Calculated properties

Co₉Mg₅P₇ [P6̄], -1% axial strain in the [0001] direction; PBEsol; mean transverse strain ε_trans: 0.323 %
HgAu₅SbO₆ [P3̄1c]; SevenNet-0 (machine-learned potential) (remark: without LO-TO splitting); ω_max(Γ): 568 cm-1
In3PAsSb [P3m1]; PBE; volume: 30.5 Å3/atom
SnTiBa₂O₆ [Fm3̄m], at 2 gigapascals; PET-OMat-S (machine-learned potential) (remark: without LO-TO splitting); ω_max(Γ): 725 cm-1
PbPS3, sheet, +4% biaxial strain in its plane; PBE; computed lowest direct bandgap: 1.634 eV
MnCa₂Ge₃ [Pnnm]; PBE; largest atomic spin magnetic moment: 3.490 μ_B
Cs2AgSbCl6 double perovskite [Fm-3m], +1% biaxial strain in the (110) plane; PET-OMAD-S+D3(BJ) (machine-learned potential); energy relative to the unstrained structure: 0.825 meV atom⁻¹; direction-averaged in-plane stress σip (positive for tension): 0.456 GPa
CuPt-ordered InGaP2 [R3m]; HSE06@PBE; computed lowest direct bandgap: 1.235 eV [experimental value: band gap 1.8 eV (CuPt-ordered, 298 K, spontaneously ordered sample, approximate value)]
GeSi₃ [R3m], biaxially strained by +1.5% in the (0001) plane, cell otherwise fixed; Tersoff (force field); lowest Γ-point phonon frequency excluding acoustic modes (imaginary reported as negative): 142.0 cm-1
Hf₂SiGeO₈ [Pmmm]; PBE; hole eff. mass (directional harmonic avg.): 2.279 m0
AlB₃N₂P₂ [P3m1]; r²SCAN; DOS within ~0.2 eV of EF: 0.155 states/eV per atom
cubic BiBa₂SbO₆; PET-OMat-S+D3(BJ) (machine-learned potential); volume: 16.0 Å3/atom [experimental value: volume 15.79 Å³/atom (diffraction)]
MoHfNa₂O₆ [R3]; PBEsol (remark: doubtful); electron effective mass m*: 0.58 m0
Hf2TiSe6 [P-3m1]; r2SCAN+D3(BJ); lattice constant a: 3.686 Å; c lattice constant: 18.39 Å; ρ: 6.744 g/cm^3; nearest-neighbor distance averaged over all atoms: 2.627 Å
NbTiHf₂N₄ [R3m], -2% biaxial strain parallel to (0001); PBEsol; perpendicular strain ε⊥ along the (0001) normal: 1.818 %
SnGeO4 [Cmmm], +1.8% shear strain between [001] and [010]; PBE; lowest Γ-point phonon frequency excluding acoustic modes (imaginary reported as negative): 89.98 cm-1